Computed values

compound & symmetry & system & functional & remark & result & observed \\
\hline
orthorhombic zinc monoantimonide & Pbca & (010) facet, 7.7 Å thick layer & PBE & doubtful: it includes the strain energy of another functional's geometry & surface formation energy 0.33 J/m2 & - \\
AlBN$_2$ & P3m1 & (11$\bar{2}$0) facet, 5.7 Å thick layer & HSE06@PBE & - & theoretical band-gap energy 3.56 eV & - \\
In$_2$AlN$_3$ & Cmc2$_1$ & (100) facet, 15.4 Å thick layer & PBE & - & electron affinity (EA) 4.41 eV & - \\
ZnO & P42/mnm & (100) surface, 11.0 Å film & r2SCAN+D3(BJ) & - & electron affinity (EA) 4.36 eV & ZnO (P63mc): electron affinity = 4.3 eV (quoted as conduction band energy) \\
ZrSnS3Se & P3m1 & Sb substituting for Sn, 1 in 4 & PBE+D3(BJ) & - & theoretical HOMO-LUMO energy gap ΔE$_{HL}$ 0.000 eV & - \\
Bi2Te3 & R-3m & sheet, 3 layers & HSE03 & - & theoretical band-gap energy 0.66 eV & Bi2Te3 (rhombohedral tetradymite, R-3m): band gap = 0.14 eV (film, 10 layers, 300 K, ARPES) \\
clinopyroxene MgGeO3 & C2/c & (001) surface, 10.3 Å film & PBE+D3(BJ) & doubtful: it includes the strain energy of another functional's geometry & surface formation energy 1.47 J/m2 & - \\
rhombohedral bismuth selenide & - & - & SevenNet-0 (machine-learned potential) & doubtful: it includes the strain energy of another functional's geometry & heat of formation -0.39 eV/atom & formation enthalpy = -145.5 kJ/mol (298.15 K, selected average of experimental determinations) \\
Ga$_6$PAs$_3$Sb$_2$ & Cm & - & PBEsol & - & density of electronic states g(E) within roughly 0.4 eV on either side of the Fermi level 0.323 states/eV per atom & - \\
MgZnO2 & R3m & neutral Mg vacancy, 28-atom cell, from the pure elements & MACE-MPA-0 (machine-learned potential) & - & defect formation enthalpy ΔH$_f$ 7.07 eV & - \\
lithium aluminate (LiAlO$_2$) & P4$_1$2$_1$2 & (001) facet, 11.0 Å thick layer & PBEsol & - & electron affinity (EA) 2.50 eV & - \\
ordered Ge$_{0.75}$Si$_{0.25}$O$_2$ & C2/m & neutral $\mathrm{Va_{O}}$ (site 3 of 3), vs. pure elements, 36 atoms/cell & PBEsol & - & defect formation enthalpy ΔH$_f$ 4.48 eV & - \\
AgCuPdSn & Pmn2$_1$ & - & PBEsol & - & heat of formation -0.20 eV/atom & - \\
TaMo & Cmmm & (100) facet, 11.2 Å thick layer & PBE & - & density of electronic states g(E) within roughly 0.2 eV on either side of the Fermi level 1.154 states/eV per atom & - \\
BaAl$_2$ & Fd$\bar{3}$m & neutral $\mathrm{Va_{Al}}$, supercell size: 24 atoms & r2SCAN & - & mean outward relaxation of the nearest neighbours around the defect 0.184 Å; maximum atomic displacement in the host lattice 0.211 Å & - \\
bcc potassium & - & - & r2SCAN & - & mass density 0.850 g cm⁻³ & density = 0.86 g/cm³ (bcc) \\
Cd$_3$Hg$_2$Zn$_2$Te$_7$ & R3m & - & PET-OMat-S+D3(BJ) (machine-learned potential) & - & Hill-averaged shear modulus G$_H$ 13.96 GPa; VRH Young's modulus 37.62 GPa; elastic modulus C$_{11}$ 62.17 GPa; elastic modulus C$_{12}$ 30.32 GPa; elastic modulus C$_{13}$ 27.87 GPa; elastic modulus C$_{33}$ 72.81 GPa & - \\
WCo & P$\bar{6}$m2 & (11$\bar{2}$0) facet, 6.7 Å thick layer & RPBE & - & net spin moment 0.34 Bohr magnetons per atom & - \\
ordered Zr$_{0.25}$Ti$_{0.75}$N & C2/m & (010) facet, 4.6 Å thick layer & PBE & - & mean nearest-neighbor separation 2.050 Å; film thickness (nucleus to nucleus) 3.009 Å; shortest interatomic distance 2.000 Å & - \\
Rb$_4$AlGa$_3$O$_8$ & P$\bar{4}$m2 & - & SevenNet-0+D3(BJ) (machine-learned potential) & - & heat of formation -2.02 eV/atom & - \\
Heusler TiRu$_2$Al & Fm$\bar{3}$m & (110) facet, 8.5 Å thick layer & r2SCAN+SOC & doubtful: it includes the strain energy of another functional's geometry & surface formation energy 2.50 J/m2 & - \\
fluorite cadmium fluoride & Fm$\bar{3}$m & (110) facet, 3.9 Å thick layer & PBE & - & theoretical minimum vertical band gap 3.212 eV & bulk CdF2 (Fm-3m): smallest direct gap = 8.4 eV \\
ScTaRuFe & P4mm & (110) facet, 6.6 Å thick layer & PBEsol & - & net spin moment 0.16 Bohr magnetons per atom & - \\
NbWMo$_2$S$_8$ & P1 & neutral $\mathrm{Nb_{Mo}}$ (site 1 of 2), supercell size: 24 atoms & PBE+D3(BJ) & - & mean outward relaxation of the nearest neighbours around the defect 0.034 Å; maximum atomic displacement in the host lattice 0.046 Å & - \\
HfNbSe$_4$ & - & $\mathrm{Br_{Se}}$ (next to 1 Hf and 2 Nb) in a sheet, 6.25% Br doping & PBE & doubtful: the cells may differ in a second way, such as a distortion that only some of them made, so their differences needn't come from the stated change & electron work function 4.91 eV & - \\
Ge2SeS & - & sheet & PBE & - & electron affinity (EA) 3.36 eV & - \\
Si6GeCSn4 & Pm & Al substituting for Si (site 2 of 6), 16.7% Al & r2SCAN & - & density of electronic states g(E) within roughly 0.4 eV on either side of the Fermi level 0.192 states/eV per atom & - \\
Mg$_2$ZnO$_3$ & P$\bar{3}$m1 & $\mathrm{Bi_{Mg}}$ (site 3 of 3), 1 out of 16 & r2SCAN+D4 & - & theoretical largest gap near E$_F$ 2.240 eV; theoretical HOMO-LUMO energy gap ΔE$_{HL}$ 0.000 eV & - \\
SiGe$_2$S$_6$ & C2 & - & r2SCAN & doubtful: it includes the strain energy of another functional's geometry & heat of formation -0.43 eV/atom & - \\
ordered Hf$_{0.5}$Zr$_{0.5}$O$_2$ & P$\bar{4}$m2 & neutral $\mathrm{Hf_{Zr}}$, vs. pure elements, 24 atoms/cell & PBE & doubtful: it includes the strain energy of another functional's geometry & defect formation enthalpy ΔH$_f$ -0.17 eV & - \\
Co$_2$HfSi$_2$ & I4/mmm & (100) facet, 5.6 Å thick layer & PBE & - & electron work function 4.54 eV & - \\
InAlTe3 & R-3 & - & PET-MAD-S 1.6 (machine-learned potential) & - & heat of formation -0.39 eV/atom & - \\